Calculated properties

HSE06 hybrid DFT gives Sn4GeTe5 in I4/mmm (+3% uniaxial strain along [001]) a calculated smallest direct gap of 0.335 eV. optB88-vdW gives Sc2Y2GaN5 in R-3m, #166 a calculated band gap of 0.45 eV. r2SCAN+D3(BJ) gives C7H5Br2NO2 in P-1, #2 a longest distance from Br to its first shell of neighbours of 1.897 Å. DFT-LDA gives Ca3As2 in P6_3/mmc, #194 (remark: doubtful: it includes the strain energy of another functional's geometry) a formation energy of -1.05 eV per atom. optB88-vdW gives TiMo2Al2 in P4/mbm, #127 a volume of 15.6 Å³ per atom. DFT (PBEsol) predicts that Ce2Cu2O2TeS in Imma, #74 has a lattice constant a of 5.564 Å, a lattice constant b of 5.679 Å, a lattice constant c of 17.32 Å, a density of 7.268 g/cm³ and a mean distance to the nearest neighbour of 2.387 Å. SevenNet-l3i5 (machine-learned potential) predicts that Pd5Si in C2/m has a volume of 15.0 Å³ per atom. HSEsol predicts that P in Pa-3, #205 has a calculated band gap of 2.35 eV. Experimentally, P (black phosphorus, Cmce) has a band gap of 0.31 eV (single crystal, literature experiment). G0W0+BSE predicts that BaSrLaTaO6 in Cm (remark: doubtful) has a binding energy of the lowest direct exciton of 0.861 eV, an energy of the lowest bright exciton of 4.854 eV, an onset of strong absorption (10 per μm) of 4.789 eV, a reflectance at 589 nm of 12.51 % and a refractive index at 589 nm of 2.094. DFT (PBEsol) predicts that Ba2ScBiN6 in P4/mmm, #123 (under uniaxial strain of +2.4% in the [110] direction, other dimensions fixed) has a density of states within about 0.2 eV of the Fermi level of 1.069 states/eV per atom, an energy relative to the unstrained cell of 4.036 meV/atom and a uniaxial stress, positive in tension of 3.373 GPa. r2SCAN meta-GGA predicts that MnCoP in P-62m, #189 (at the lattice parameters of MnRhP) has a density of states within about 0.2 eV of the Fermi level of 0.520 states/eV per atom, a spin polarisation near the Fermi level of -4.16 %, a shear modulus (Hill average) of 48.86 GPa, a Young's modulus (Hill average) of 110.8 GPa, an elastic constant C11 of 106.2 GPa and an elastic constant C12 of -10.08 GPa. MACE-MPA-0 (machine-learned potential) gives RhCo3Ni2Al6 in I4/mmm, #139 a bulk modulus of 182 GPa. DFT (PBEsol) gives Au12Zn3Cu in Im-3m, #229 (ε_biax = -1.2% in the (001) plane) an energy relative to the unstrained cell of 0.919 meV/atom and a mean in-plane stress, positive in tension of -0.821 GPa. PBEsol+SOC predicts that PuO2 in I4_1/amd, #141 has a magnetic moment of 1.22 μB per atom. HSE06+D3(BJ) gives C20H19NO4 in P-1, #2 (ε_biax = -1.2% in the (010) plane) a calculated smallest direct gap of 2.716 eV. DFT (PBEsol) gives Pb4SbBr5 in C2/m, #12 an electron effective mass of 0.43 electron masses. rMGGAC predicts that NaFeO6I in P312, #149 (at a pressure of 5 GPa) has a magnetic moment of 0.22 μB per atom. HSE06+D3 gives PbF4 in C2/c, #15 (remark: doubtful: two programs disagree under rev-vdW-DF2) a lattice constant c of 7.154 Å. HSE06+D3 gives Ge3As2Sb in C2/m, #12 (ε_biax = +1.5% in the (001) plane) a calculated smallest direct gap of 0.707 eV, an energy relative to the unstrained cell of 2.768 meV/atom and a mean in-plane stress, positive in tension of 1.258 GPa. HSE06 hybrid DFT gives MgMnRu2 in R-3m, #166 a calculated band gap of 0.00 eV. DFT (PBEsol) predicts that Na2AuGaF6 in C2/m (-0.5% biaxial strain in the (100) plane) has an electron effective mass of 0.83 electron masses. PET-MAD-S 1.6+D3(BJ) (machine-learned potential) predicts that In7NP6 in I-4m2, #119 has a volume of 23.6 Å³ per atom. DFT-LDA predicts that Co5Al in P-62m (+2% biaxial strain in the (0001) plane, other dimensions held) has a magnetic moment of 1.07 μB per atom. DFT (PBEsol) gives Co5AgCu in I4mm, #107 a density of 9.610 g/cm³, a mean distance to the nearest neighbour of 2.444 Å, a lattice constant a of 2.544 Å, a lattice constant c of 24.90 Å and a mean distance from the Ag site to its 12 nearest neighbours of 2.671 Å.